Computed values

barium yttrium lutetium oxide (Ba4Y3LuO10) (Cm, #8) by HSE06 hybrid DFT => volume per atom 18.3 Å3/atom
rock-salt CaO (Fm-3m), +3% shear strain between [110] and [001] by r2SCAN meta-GGA => strain energy 3.069 meV per atom, shear stress 2.349 GPa
potassium scandium chloride (K3ScCl6) (R-3, #148) by HSE12 (remark: doubtful) => hole conductivity effective mass (directional harmonic mean) 7.757 m0
intermetallic Ru2PtAl3 (Cmmm, #65), at 4.5 GPa by r2SCAN meta-GGA => volume per atom 13.2 Å3/atom
CsRbNa2ZrTiO6 (Amm2) by r2SCAN+D3(BJ) (remark: doubtful: it includes the strain energy of another functional's geometry) => heat of formation -2.71 eV/atom
In4Co4BiSb3 (P-43m), +1% uniaxial strain along [110] by r2SCAN meta-GGA (remark: without LO-TO splitting) => maximum zone-center phonon frequency (no LO-TO splitting) 194 cm^-1
LaNiO3 (Imma), +2.25% shear strain between [010] and [001] by DFT (PBEsol) (remark: without LO-TO splitting) => maximum zone-center phonon frequency (no LO-TO splitting) 606 cm^-1
Y4Sn3Ge (Cm) by r2SCAN meta-GGA => volume per atom 26.4 Å3/atom
intermetallic TaCo2In (Fm-3m, #225) by HSE06 hybrid DFT => heat of formation -0.22 eV/atom
wurtzite AlN (P63mc), +1.12% shear strain between [0001] and [11-20] by DFT (PBEsol) (remark: without LO-TO splitting) => maximum zone-center phonon frequency (no LO-TO splitting) 715 cm^-1; vs experiment: AlN (F-43m): highest zone-centre phonon = 646 cm⁻¹ (film, infrared spectroscopic ellipsometry)
niobium phosphide (NbP2) (C2/m, #12), +3.6% uniaxial strain along [010], other dimensions held by DFT (PBEsol) => minimum optical phonon frequency ω_min at the Γ point (imaginary modes negative) 160.6 cm^-1
LaRu2Si2B (P4/mmm) by r2SCAN meta-GGA => ρab (phonon-limited, 300 K) 39.49 μΩ·cm, c-axis resistivity due to electron-phonon scattering at 300 K 18.29 μΩ·cm, electron-phonon coupling strength λ 0.455, mean free path le of conduction electrons at 300 K 6.328 nm
Ta2WSiC4 (P3m1, #156), +1.6% biaxial strain in the (0001) plane by DFT (PBEsol) => D(E) averaged from about 0.2 eV below to about 0.2 eV above EF 0.510 states/eV per atom, strain energy 6.234 meV per atom, mean in-plane stress (negative in compression) 4.574 GPa
ordered Mg0.5Hg0.5S (Pmn2_1, #31), on the lattice of MgHgSe2 by r2SCAN meta-GGA (remark: without LO-TO splitting) => maximum zone-center phonon frequency (no LO-TO splitting) 320 cm^-1
intermetallic TiRhCu2Al8 (P422, #89) by r2SCAN+D3(BJ)-ATM => heat of formation -0.22 eV/atom
scandium yttrium gallium nitride (ScY2Ga2N5) (R3m, #160) by DFT (PBEsol) => theoretical band gap 1.47 eV
intermetallic TaNb2Mn (Immm, #71) by DFT (PBEsol) => polycrystalline transverse sound velocity 2.533 km/s, ΘD (elastic) 338.4 K
vanadium chromium boride (VCr3B2) (Fmm2, #42), -0.8% uniaxial strain along [001] by HSE06 hybrid DFT => D(E) averaged from about 0.2 eV below to about 0.2 eV above EF 0.415 states/eV per atom, strain energy 0.977 meV per atom, longitudinal stress in uniaxial tension (+) or compression (−) -4.495 GPa
GeC (P4_2/mnm, #136) by SOGGA11 => volume per atom 12.4 Å3/atom
intermetallic TiNb2Al2 (P4/mbm, #127), on the lattice of TiMo2Al2 by r2SCAN meta-GGA => nearest-neighbor distance averaged over all atoms 2.521 Å, ⟨d⟩ from the Nb site to its 6 NNs 2.625 Å
strontium calcium silver sulfide (SrCaAg4S4) (C2/m, #12) by r2SCAN meta-GGA => minimum optical phonon frequency ω_min at the Γ point (imaginary modes negative) 40.45 cm^-1
Mg8SeSTe6 (Pm, #6), -1% uniaxial strain along [010] by HSE06 hybrid DFT => minimum optical phonon frequency ω_min at the Γ point (imaginary modes negative) 42.49 cm^-1
Mg3BN3 (P4/mmm, #123) by rMS-RPBEl => volume per atom 11.0 Å3/atom; vs experiment: Mg3BN3 (P63/mmc): volume = 12.46 Å³/atom (diffraction)
lithium zirconium ruthenium arsenide (LiZrRuAs) (F-43m, #216) by MN12-SX => theoretical band gap 1.45 eV
titanium tantalum silicide (TiTa3Si2) (Fmm2, #42), +1.5% biaxial strain in the (001) plane by r2SCAN meta-GGA => volume per atom 16.2 Å3/atom
Au2B2STe2Se (C2, #5) by r2SCAN meta-GGA (remark: without LO-TO splitting) => maximum zone-center phonon frequency (no LO-TO splitting) 613 cm^-1
Al6PAs2Sb3 (P3m1), -1.5% biaxial strain in the (0001) plane by SCAN+rVV10 => strain energy 5.568 meV per atom, mean in-plane stress (negative in compression) -2.351 GPa
calcium magnesium oxide (Ca3MgO) (Pm-3m, #221) by r2SCAN meta-GGA => electron-phonon coupling strength λ 0.193, mean free path le of conduction electrons at 300 K 11.42 nm
LiTeF6 (Fm-3m) by optB88-vdW => volume per atom 16.4 Å3/atom
intermetallic Sc2MnOs2Sn (P-3m1, #164) by MACE-MPA-0 (machine-learned potential) => minimum optical phonon frequency ω_min at the Γ point (imaginary modes negative) 104.4 cm^-1
intermetallic HfPdAgAl (F-43m, #216), at 20 GPa by HISS+SOC => volume per atom 15.2 Å3/atom
Rb2Ca2SbBi (P4mm, #99) by r2SCAN+D4 => minimum optical phonon frequency ω_min at the Γ point (imaginary modes negative) 45.83 cm^-1, mean high-frequency relative permittivity 5.728, isotropically averaged refractive index n(λ → ∞) 2.393